Simulation summary

r²SCAN run on BaAgInP2 (C2/m) finished: formation energy per atom = -0.60 eV per atom
r2SCAN+rVV10 run on (10-10)-oriented rhombohedral Rb2MnHgCl6 surface (R-3), 8.4 Å film (remark: not the ground state) finished: calculated Eg = 2.09 eV
r²SCAN run on (11-20)-oriented hexagonal HfPo surface (P6_3/mmc), 3.7 Å film finished: average nearest-neighbour interatomic distance = 3.042 Å, film thickness measured between the outermost atomic centers = 3.034 Å, separation of the closest pair of atoms = 3.042 Å
GGA-PBEsol run on orthorhombic Fe4PdNi5 (Pmmm) (remark: without LO-TO splitting) finished: top zone-centre optical mode = 294 cm^-1
PET-MAD-S 1.6 (machine-learned potential) run on monoclinic Ra2Sr4NiPdO10 (C2/m) finished: bulk modulus B = 94 GPa
HSE run on (11-20)-oriented trigonal La2Pt3NiIn2 surface (P3m1), 11.4 Å film finished: calculated Eg = 0.00 eV
r2SCAN+SOC run on (100)-oriented tetragonal CuAuSn surface (I4/mmm), 8.2 Å film (remark: doubtful) finished: DOS within ~0.2 eV of EF = 0.348 states/eV per atom
WC run on tetragonal MoO3 (P4/nmm) finished: cell volume per atom = 14.0 Å³ per atom; vs experiment: MoO3 (Pnma): volume 12.69 Å³/atom (diffraction)
LDA+U run on NiCO5 (P1), sheet, 2 layers (remark: doubtful: the run may have ended in a false, metastable or unconverged electronic or spin state) finished: net magnetic moment μ = 0.29 μ_B/atom
HSE run on Ti4Fe2As3, (010) film, about 11 Å thick ({10-10} on the underlying hexagonal axes), with Hf for the outermost Ti finished: calculated Eg = 0.00 eV
r²SCAN run on (101)-oriented tetragonal Au2In surface (I4/mcm), 6.8 Å film finished: average nearest-neighbour interatomic distance = 2.754 Å, film thickness measured between the outermost atomic centers = 4.721 Å, separation of the closest pair of atoms = 2.709 Å
vdW-DF-cx run on (001)-oriented orthorhombic LiO2 surface (Pbca), 7.4 Å film finished: calculated min. direct gap = 0.458 eV
GGA-PBEsol run on monoclinic Cd2MgZn3O6 (Cm) finished: average nearest-neighbor distance around Zn (CN = 4) = 1.984 Å, average nearest-neighbor distance around Mg (CN = 4) = 1.978 Å
WC run on InAlSe2 (P-1), (100) surface, 4.9 Å film finished: VBM depth below vacuum = 5.03 eV
r2SCAN+rVV10 run on HfPt2S3Se3, substitutional N on the S site (NS) (site 2 of 3) in a sheet, 1 in 9 finished: substitutional energy = 3.26 eV
mBEEF run on orthorhombic IrPd (Fddd) finished: cell volume per atom = 13.9 Å³ per atom
r²SCAN run on orthorhombic InSn (Pmmn) finished: formation energy per atom = 0.12 eV per atom
HISS run on trigonal LaNiIn (P31m) finished: DOS within ~0.4 eV of EF = 0.541 states/eV per atom
HSE06+D3(BJ) run on monoclinic Ga8Te4SeS3 (Pm), neutral interstitial H atom (H(i)), 32-atom cell finished: calculated HOMO-LUMO gap = 0.000 eV
GGA-PBEsol run on orthorhombic Nb2MoGe6 (C222) finished: cell volume per atom = 15.5 Å³ per atom
DSH run on orthorhombic Ba2CuF6 (Cmce), neutral vacancy on the Cu sublattice (VCu), 36-atom cell finished: calculated HOMO-LUMO gap = 4.548 eV, M_tot per cell = 3 μB, highest spin moment of any atom = 1.523 μB
LDA run on triclinic H4AlInCl10 (P1) (remark: doubtful: it includes the strain energy of another functional's geometry) finished: formation energy referenced to the P1 phases of H2AlCl5 and H2InCl5 = -1.073 meV per atom
r²SCAN run on monoclinic Ni3Cu7 (C2/m) finished: separation of the closest pair of atoms = 2.472 Å
TASK run on EuHBr (P4/nmm), (100) surface, 10.1 Å film finished: VBM depth below vacuum = 1.73 eV
r²SCAN run on trigonal CaZnO2 (P3_121), substitutional Ag on the Zn site (AgZn), 1 in 9 finished: a-axis length = 5.500 Å, unit-cell edge length c = 6.428 Å, average distance from the dopant site to its 4 nearest neighbors = 2.197 Å, relative change in mean atomic volume = 0.529 %
r²SCAN run on monoclinic LiCrP2O7 (P2_1), substitutional N on the O site (NO) (site 1 of 7), 1 in 28 finished: a-axis length = 4.807 Å, unit cell dimension b = 8.015 Å, unit-cell edge length c = 6.932 Å, mean dopant–nearest-neighbour distance = 1.582 Å, relative change in mean atomic volume = 0.371 %
r2SCAN+rVV10 run on monoclinic SrWO4 (C2/c), substitutional Co on the W site (CoW), 1 in 4 finished: M_tot per cell = 3 μB, highest spin moment of any atom = 1.668 μB
r2SCAN+D4 run on monoclinic CdZn2Se2Te (Cm), substitutional Cl on the Se site (ClSe) (next to 4 Zn), 1 in 12 (remark: doubtful) finished: substitutional energy = 1.28 eV
r²SCAN run on tetragonal V7Ru (I4/mmm) finished: cell volume per atom = 13.2 Å³ per atom
SevenNet-l3i5 (machine-learned potential) run on trigonal Nb2CuCS2 (P3m1), substitutional Sn on the Nb site (SnNb) (3-fold site), 1 in 8 finished: substitutional energy = 3.86 eV
HSEsol run on Ta3VW4 (P4/mmm), (110) surface, 11.2 Å film finished: calculated Eg = 0.00 eV
HSE run on (110)-oriented orthorhombic CsPdCl3 surface (Ibam), 8.3 Å film finished: calculated min. direct gap = 3.025 eV